MnCo [Pmma], -0.5% biaxial strain in the (001) plane
functional: PET-OMat-S (machine-learned potential)
volume: 10.3 Å³ per atom

ordered InP0.25As0.25Sb0.5 [Pmm2], at 1.5 GPa
functional: r2SCANh
computed smallest direct gap: 0.628 eV

SrPd2Sn2 [C2/m]
functional: GAM
density of states within about 0.2 eV of the Fermi level: 0.447 states/eV per atom

beryllium sulphide [P-3m1]
functional: PBEsol+D3(BJ)
volume: 14.6 Å³ per atom

Sc3S4 [I4/mmm]
functional: hybrid DFT (HSE06)
bulk modulus: 89 GPa

ordered InSe2.5S0.5 [P1]
functional: HSE06+D3(BJ)
volume: 26.5 Å³ per atom

Y2Ni2Cu [Immm]
functional: DFT (r2SCAN)
lowest optical phonon at the zone centre (negative if imaginary): 113.2 cm⁻¹

nickel trialuminide [C2/m], -1% uniaxial strain along [100]
functional: PET-OMAD-S (machine-learned potential)
remark: without LO-TO splitting
highest zone-center phonon frequency: 399 cm⁻¹

2H-gallium(II) sulfide, +1.2% shear strain between [1-100] and [0001]
functional: evGW0@r2SCAN
computed smallest direct gap: 3.372 eV
lab value: unstrained GaS (P63/mmc): smallest direct gap 2.79 eV (powder, diffuse reflectance)

ScCoIr2B2 [Cccm], +1% biaxial strain in the (010) plane
functional: GAM
computed band gap: 0.00 eV

Ta2NbGa2 [P4/mbm]
functional: PET-OMAD-S (machine-learned potential)
bulk modulus: 178 GPa

Rh3In [Pm-3m]
functional: HISS
volume: 14.8 Å³ per atom

ordered In0.5Ga0.5S [Pmn21]
functional: mBEEF
remark: doubtful: it includes the strain energy of another functional's geometry
formation energy: -0.56 eV per atom

LiZnAsO4 [I-4], on the lattice of LiZnPO4
functional: AM05
computed smallest direct gap: 3.472 eV

selenium(IV) oxide [Pmc21]
functional: B1WC
computed smallest direct gap: 5.375 eV

LaInS2 [R-3m]
functional: TM
formation energy: -1.45 eV per atom